HgB2GeO6 (space group R-3), -2.25% biaxial strain in the (11-20) plane, other dimensions held; r²SCAN; calculated lowest direct band-gap energy E_dir: 3.120 eV
C8H4N2S2 (space group #14), under an applied pressure of 2 GPa; r²SCAN+rVV10; calculated lowest direct band-gap energy E_dir: 2.915 eV
Al3As2P (space group #119), at the lattice parameters of Ga3PAs2; HSE06; calculated lowest direct band-gap energy E_dir: 2.537 eV
P8SiSn3Zn4 (space group #5), biaxial ε∥ = +1.2%, (001) plane; HSE12s; calculated lowest direct band-gap energy E_dir: 1.958 eV
BaGeS4Sr (space group #11); HSE06; calculated lowest direct band-gap energy E_dir: 3.744 eV
F8NbTl (space group #38); WC; calculated lowest direct band-gap energy E_dir: 1.776 eV
hexagonal strontium nickelate, uniaxial ε_[1-100] = +3%, ε⊥ = 0; LDA; calculated lowest direct band-gap energy E_dir: 1.291 eV
ScGe2SbTe5 (space group P3m1), at 1 GPa; r²SCAN0 (remark: doubtful); calculated lowest direct band-gap energy E_dir: 1.131 eV
BiI4Te2 (space group #2); MN12-SX; calculated lowest direct band-gap energy E_dir: 1.159 eV
Mg2S2SnTe (space group #156); HSE06; calculated lowest direct band-gap energy E_dir: 2.000 eV
C20H18 (space group #5), under an applied pressure of 4.5 GPa; non-SCC DFTB+LJ (tight binding); calculated lowest direct band-gap energy E_dir: 3.833 eV
Bi2CaO6 (space group #162), biaxial ε∥ = +1%, (10-10) plane; MN15; calculated lowest direct band-gap energy E_dir: 4.657 eV
Mg2Zn3SeSTe3 (space group C2221); PBEsol+U; calculated lowest direct band-gap energy E_dir: 1.649 eV
CdMg4Te8Zn3 (space group #5); HSE06; calculated lowest direct band-gap energy E_dir: 2.580 eV
Ag2TiCl6 (space group R-3); evGW@r²SCAN; calculated lowest direct band-gap energy E_dir: 4.449 eV
Cs2O (cesium oxide) (space group #62); HSE06@PBE; calculated lowest direct band-gap energy E_dir: 3.110 eV [lab value: Cs2O (R-3m): smallest direct gap = 2.2 eV (powder, 4.2 K, optical absorption)]